[HSE06] orthorhombic Os1 S1 Si1 (Pmn21), temperature: 300: phonon thermal conductivity in the direction of highest conductivity at room temperature from HSE06 Boltzmann transport calculations = 44.49 W/(m·K), average isotopically pure lattice thermal conductivity at room temperature (BTE, HSE06) = 39.21 W/(m·K), Γ_4ph/Γ_total of heat-carrying modes (300 K, BTE, HSE06) = 1.6 %, phonon mean free path at which the normalized cumulative κ_L reaches 0.5 (BTE with HSE06, T = 300 K) = 147.9 nm, lattice thermal conductivity along the a axis at room temperature from the Boltzmann transport equation with HSE06 = 44.49 W/(m·K), bb component of the lattice thermal conductivity tensor at room temperature (BTE with HSE06 force constants) = 35.45 W/(m·K)
[r2SCAN+U] cubic Ni7 O8 V1 (Fm-3m): heat of formation = -1.33 eV atom⁻¹
[r2SCAN+rVV10] orthorhombic Be1 Te3 Zn2 (Cmc21): theoretical VBM–CBM gap = 2.23 eV
[full matrix elements in PBEsol, on HSE06's bands] tetragonal Ga2 Si1 Te1 (I-42d), carriers: holes: hole mobility calculated with full matrix elements = 610 cm²/(V s)
[r²SCAN] cubic Ca1 Te2 Y1 (Fd-3m): modulus of elasticity in shear = 30 GPa, Young's modulus = 76 GPa
[r2SCAN+U] orthorhombic Fe1 Nb1 O4 (Pmmn) (remark: without LO-TO splitting): highest optical phonon frequency at Γ = 826 cm⁻¹; vs experiment: Fe1 Nb1 O4 (monoclinic, P2/c): highest zone-centre phonon 818 cm⁻¹ (Ag, highest Raman-active mode, Raman spectroscopy)
[Kwant, on bands from HSE06 with spin-orbit coupling] tetragonal As1 Na1 Zn1 (P4/nmm), donors: 5, acceptors: 5, bias: 0.3: J_tunnel at 0.3 V reverse bias = 4.8 log₁₀ of A/cm², zero-bias tunnelling resistance-area product R_0A = -4.6 log₁₀ of Ω cm², tunnel diode peak current density J_P = 3.1 log₁₀ of A/cm²
[r²SCAN] orthorhombic Cu1 Na1 O2 (Pnnm): magnetic moment per atom = 0.00 Bohr magnetons per atom
[r2SCAN with independent particles and HSE06's gap, at long wavelengths] GaSe (Pnnm): zero-frequency birefringence at the independent-particle level = 0.520, n(0) (IPA) = 3.14; vs experiment: GaSe (phase not stated): size of the birefringence 0.376 (at 10600 nm), refractive index 2.75 (single crystal, at 1547 nm)
[r²SCAN] tetragonal As2 K1 P1 Zn4 (P4/mmm): heat of formation = -0.40 eV atom⁻¹
[r2SCAN+U] MnSnGeO6 (Pna21): modulus of elasticity in shear = 121 GPa, Young's modulus = 309 GPa
[r²SCAN] monoclinic Cs2 Sn1 Te4 (C2): high-frequency dielectric constant ε_∞ (r2SCAN) = 5.47
[phonons alone in r2SCAN, at 300 K] cubic Al1 Ni1 Si1 (F-43m), spin-orbit: if heavy: phonon-limited electrical resistivity at room temperature = 6.75 μΩ·cm, electron λ_mfp (300 K, r2SCAN, any SOC correction applied) = 14.2 nm
[r2SCAN+rVV10] trigonal C3 Hf2 Se2 Ta2 (P-3m1): modulus of elasticity in shear = 61 GPa, Young's modulus = 152 GPa
[r²SCAN] Si: heat of formation = 0.00 eV atom⁻¹
[r²SCAN] hexagonal Be1 Ca2 F2 Si1 (P63/mmc): magnetic moment per atom = 0.00 Bohr magnetons per atom
[HSE06] orthorhombic Al2 O5 Si1 (Pnnm): atomic volume = 10.7 Å3/atom; vs experiment: volume 10.71 Å³/atom (295 K, diffraction)
[r²SCAN] orthorhombic Al3 Ti2 Zn3 (Pmmm): magnetic moment per atom = 0.00 Bohr magnetons per atom
[PBEsol] TlAu3S2 (P-3m1): D_calc = 9.76 g/cm3, formation energy ΔE_cp relative to the most competing phases = 80 meV per atom
[PBEsol] tetragonal Ge4 Si3 Ti9 (I-42m): D_calc = 5.57 g/cm3, formation energy ΔE_cp relative to the most competing phases = 60 meV per atom, density of states at the Fermi energy = 0.45 per eV per atom
[r2SCAN+rVV10] tetragonal Bi2 Hf5 Pt1 (I4/mcm): heat of formation = -0.45 eV atom⁻¹
[r²SCAN] Co2Ti10CN4I3 (P-4m2), wavelength: 555, thickness: 200: b* component in CIE L*a*b* color space = 0.0, C* = 6, fraction of incident solar radiation absorbed by a flat surface = 55 %, light transmittance τ_v of a layer of thickness 200 nm under daylight illumination = 0.00 %, width of the energy window where the principal components of Re ε differ in sign = 0.00 eV, difference in reflectivity between polarization directions at a wavelength of 555 nm = 3 points
[r²SCAN] cubic Ag3 O4 P1 (P-43n), (210) surface (remark: may be polar): γ_surf = 0.70 J m⁻²
[r²SCAN] monoclinic Li2 Mn2 N3 (C2/m): atomic volume = 10.5 Å3/atom
[r2SCANh] tetragonal Be3 P2 S2 Si1 (P-4m2): atomic volume = 15.6 Å3/atom
[PBEsol] tetragonal Ca3 O4 Y1 (I4/mmm), (105) surface: workfunction = 2.76 eV
[DD-r2SCANH with spin-orbit coupling] HgAl2Te4 (I-4): bandgap difference (lowest direct − fundamental, DD-r2SCANH) = 0.02 eV
[r2SCAN+rVV10] Ca2PbO4 (Pbam), temperature: 300: phonon thermal conductivity along the c axis at room temperature from r2SCAN Boltzmann transport calculations = 12.74 W/(m·K)
[Boltzmann equation in r2SCAN] tetragonal Ir1 O6 Sc2 (P42/mnm) (remark: without scattering by spins): lattice thermal conductivity anisotropy ratio κ_max/κ_min at room temperature (BTE, r2SCAN) = 1.06, lattice thermal conductivity along the least conductive direction at room temperature (BTE, r2SCAN) = 13.27 W/(m·K), isotropic average of the lattice thermal conductivity tensor at room temperature (Boltzmann transport, r2SCAN meta-GGA) = 13.55 W/(m·K)
[r²SCAN] orthorhombic As2 Ge4 Ni1 (Pnma), (210) surface, spin polarisation off: γ_surf = 0.61 J m⁻²
[Ziman's formula (on r2SCAN's electron-phonon coupling, with PBEsol's spin-orbit correction)] tetragonal Nb1 Re2 Ta2 (I4/mmm), spin-orbit: if heavy: d ln ρ_e-ph/dT at room temperature (r2SCAN, SOC-corrected where applicable) = 0.370 % per K
[Boltzmann equation in the hybrid HSE06+D3] monoclinic P8 Si7 (P21/m) (remark: relaxed again to an a axis 14% shorter than its try's): ratio of the largest to the smallest principal lattice thermal conductivity at room temperature calculated with the HSE06 hybrid functional = 48.0, wave-like tunneling fraction of κ_L at room temperature from the Boltzmann transport equation with HSE06 = 0.00 %, mean relative phonon linewidth at room temperature (HSE06) = 0.4 %, κ_L along the lowest-κ_L direction (HSE06, 300 K) = 1.46 W/(m·K), orientationally averaged κ_ph at room temperature from the BTE with HSE06 force constants = 28.94 W/(m·K)